First-principles data

Within PBE, orthorhombic TaReSi (tantalum rhenium silicide) (#46) is found to have a volume of 15.1 Å^3/atom.

Within HSEsol, monoclinic CsAlTeS (#5) is found to have a volume of 36.3 Å^3/atom.

Within PBE, orthorhombic MnS$_3$ (manganese sulfide) (#58) is found to have a volume of 16.7 Å^3/atom.

Within r2SCAN, tetragonal Mn-Co-Al compound Mn$_2$CoAl$_3$ (#123) is found to have a volume of 13.0 Å^3/atom.

Within r2SCAN, tetragonal Ba$_2$InO$_3$Cl (#129) is found to have a volume of 19.3 Å^3/atom.

Within r2SCAN+rVV10, cubic Rb$_2$AgFeCl$_6$ (rubidium silver iron chloride) (#225) is found to have a volume of 25.4 Å^3/atom.

Within r2SCAN, hexagonal Ta-Fe compound Ta$_4$Fe$_3$ (#191) is found to have a volume of 15.0 Å^3/atom.

Within r2SCAN, Ac3BiO6 (P3m1) is found to have a volume of 17.6 Å^3/atom.

Within r2SCAN+rVV10, trigonal boron oxide (#152) is found to have a volume of 18.6 Å^3/atom. In the lab, B2O3 (P31) shows a volume of 9.05 Å³/atom (diffraction).

Within r2SCAN, LiBePO4 (Pna21) is found to have a volume of 9.7 Å^3/atom.

rhombohedral bismuth scandate (#161) was studied in r2SCAN, where its volume equals 13.8 Å^3/atom. In experiments on BiScO3 (C2), the volume is 13.73 Å³/atom (diffraction).

Within r2SCAN, orthorhombic strontium bromate (#43) is found to have a volume of 16.2 Å^3/atom.